Simulation summary

Crystal; Space group; Theory; Result; measured
B5PS; P63mc; HSE06; computed least direct gap 2.69 eV; -
MgAg2GeTe4; Pmn2_1; HSE06; computed least direct gap 0.93 eV; -
Al2BeGeN4; Pmn2_1; HSE06; computed least direct gap 5.23 eV; -
Nb2LaSrO3N3; Pmc2_1; HSE06; "computed least direct gap 2.72 eV; computed band gap with spin-orbit coupling 2.69 eV; density 6.29 g/cm³; energy above competing phases -6 meV/atom"; -
Al4O2(BO4)(BO3); Cmc21; HSE06; "computed least direct gap 6.80 eV; density 3.05 g/cm³; energy above competing phases 56 meV/atom"; -
CdSn2I6; C2/m; HSE06; computed least direct gap 2.95 eV; -
NbTi2GaScSbO12; Cm; HSE06; computed least direct gap 4.04 eV; -
antifluorite magnesium germanide; -; r2SCAN; computed least direct gap 1.67 eV; smallest direct gap = 1.64 eV
ScCsTe2; R-3m; HSE06; "computed least direct gap 2.22 eV; density 4.99 g/cm³; energy above competing phases -13 meV/atom"; -
V3AlO6F2; Pmm2; HSE06; "computed least direct gap 2.15 eV; density 4.27 g/cm³; energy above competing phases 36 meV/atom"; -
CuKO; Cmcm; HSE06; computed least direct gap 2.40 eV; -
TiNF (titanium nitride fluoride); Pmmn; HSE06; computed least direct gap 1.71 eV; -
Re4TlRb3Se10; R3; HSE06; computed least direct gap 1.82 eV; -
Pa2AuAgN4; R-3m; HSE06; "computed least direct gap 2.75 eV; density 10.08 g/cm³"; -
ZnCu2SiTe3S; Cm; HSE06; computed least direct gap 1.26 eV; -
MgPb4S5; R-3m; HSE06; "computed least direct gap 1.05 eV; computed band gap with spin-orbit coupling 0.33 eV"; -
Ag2NaCs3Si3Te9; P2_13; HSE06; computed least direct gap 2.30 eV; -
YOF (yttrium oxyfluoride); C2/c; HSE06; computed least direct gap 6.76 eV; YOF (R-3m): band gap = 7.2 eV (powder)
Ag3LiSi2O6; Pc; HSE06; computed least direct gap 2.66 eV; -
Mo4HfZn2N8; P2/m; HSE06; computed least direct gap 1.25 eV; -
ZrIBr; Cm; HSE06; computed least direct gap 1.06 eV; -
Rh5Ga3O12; R3; HSE06; computed least direct gap 3.17 eV; -
Rb2Si2O5 (rubidium disilicate); P-43m; HSE06; "computed least direct gap 6.20 eV; computed band gap with spin-orbit coupling 6.16 eV"; -
Au3GdO6; Pmmn; HSE06; "computed least direct gap 2.85 eV; computed band gap with spin-orbit coupling 2.69 eV; density 9.68 g/cm³; energy above competing phases 0 meV/atom"; -
SiSe2 (silicon diselenide); I-42d; HSE06; "computed least direct gap 3.53 eV; computed band gap with spin-orbit coupling 3.37 eV; density 3.87 g/cm³; energy above competing phases 39 meV/atom"; "SiSe2 (Ibam): density = 3.65 g/cm³; SiSe2 (phase not stated): band gap = 2.4 eV"
Li3ScTi4Co2Ni3Ge5; P1; HSE06; computed least direct gap 1.30 eV; -
ZrBa4As4; P2_1/c; HSE06; computed least direct gap 1.54 eV; -
cubic HfCaF6; -; HSE06; computed least direct gap 9.53 eV; -
Ti3Mg2O8; P-1; PBE0; "computed least direct gap 5.39 eV; density 3.91 g/cm³; energy above competing phases 45 meV/atom"; -
Mn4KO8; Cm; HSE06; computed least direct gap 2.11 eV; -
InScN2; P-6m2; HSE06; computed least direct gap 1.67 eV; -
Mg2FeH6; Fm-3m; HSE06; computed least direct gap 4.26 eV; -